BaSm2PtO5 (P4/mbm): theory against experiment

### Volume
| source | value | notes |
|---|---|---|
| lab | 14.64 Å³/atom | diffraction |
| DFT-r2SCAN | 14.68 Å³/atom | calculated |
| DFT-PBE | 15 Å³/atom | calculated |